Crystal, Space group, Case, Functional, Volume per atom [Å³/atom], experimental value
trigonal Cd4Br3Cl5, "P-3m1, trigonal", -, HSEsol, 28, -
chalcopyrite cadmium germanium phosphide, "I-42d, tetragonal", -, r²SCAN, 22, volume 22.15 Å³/atom (diffraction)
orthorhombic lutetium rhodium germanide (LuRhGe2), "Immm, orthorhombic", -, r²SCAN, 18, -
Se, R-3m, -, GGA-PBE, 27, "Se (P21/c): volume 28.47 Å³/atom (173 K, diffraction)"
cubic potassium gold sulfide (KAu3S2), "P2_13, cubic", -, HSEsol, 32, -
rhombohedral nickel manganese titanium oxide (NiMn2TiO6), "R3, rhombohedral", -, r2SCAN+rVV10, 10, -
hexagonal Ta3Os9Si3B2, "P-62m, hexagonal", -, r²SCAN, 13, -
Co3O4, C2/m, -, r2SCAN+U+rVV10, 10, "Co3O4 (Fd-3m): volume 9.43 Å³/atom (296 K, diffraction)"
hexagonal tantalum iron boride (TaFe3B2), "P6/mmm, hexagonal", non-spin-polarized, r²SCAN, 10, -
V2OF5, P4cc, -, r2SCAN+rVV10, 13, -
trigonal intermetallic Mg2Pt2Sn, "P-3m1, trigonal", -, GGA-PBE, 20, -
tetragonal cesium potassium lithium bromide (Cs2KLiBr4), "P4_2/mcm, tetragonal", -, r2SCAN+rVV10, 37, -
cubic molybdenum rhenium oxide (MoReO6), "Fm-3m, cubic", -, GGA-PBE, 14, -
trigonal titanium copper arsenide (Ti5Cu3As6), "P-3m1, trigonal", -, r²SCAN, 16, -
monoclinic lithium iron oxide (Li4Fe6O11), "C2, monoclinic", -, HSE, 12, -
RbPS3, C2221, -, HSEsol, 27, -
K2Cu3GaTe4, C222, -, r²SCAN, 27, -
monoclinic calcium nickel iron oxide (Ca2NiFeO6), "P2_1/c, monoclinic", -, r²SCAN, 10, -
tetragonal intermetallic Pd4Al, "I4/m, tetragonal", -, GGA-PBE, 15, -
vacancy-ordered double perovskite cesium hexachlorotechnetate, -, -, r2SCAN+rVV10, 29, -
rhombohedral potassium vanadium telluride (KVTe2), "R-3m, rhombohedral", -, GGA-PBE, 30, -
monoclinic NbReO4Br4, "C2, monoclinic", -, r2SCAN+rVV10, 23, -
tetragonal beryllium fluoride, "I4/mcm, tetragonal", -, r2SCAN+rVV10, 11, BeF2 (P6222): volume 12.43 Å³/atom (diffraction)
monoclinic Ag2S4O13, "C2, monoclinic", -, r2SCAN+rVV10, 16, -
o-MAX TiMo2AlC2, -, -, r²SCAN, 12, -
EuO, P63/mmc, -, r2SCAN+rVV10, 16, EuO (Fm-3m): volume 17.01 Å³/atom (diffraction)
Ac4NiMn3O12, R-3c, -, r2SCAN+U, 12, -
trigonal lanthanum chromium ruthenium oxide (La4Cr3Ru3O18), "P-3, trigonal", -, r²SCAN, 12, -
orthorhombic intermetallic NaLi3Pt2Bi2, "Amm2, orthorhombic", -, r²SCAN, 18, -
rhombohedral silver technetium chloride (Ag2TcCl6), "R-3, rhombohedral", -, r2SCAN+rVV10, 22, -
orthorhombic barium iodide, "Pnma, orthorhombic", -, GGA-PBE, 59, -
CuCoBr4, P-42c, -, r2SCAN+rVV10, 28, -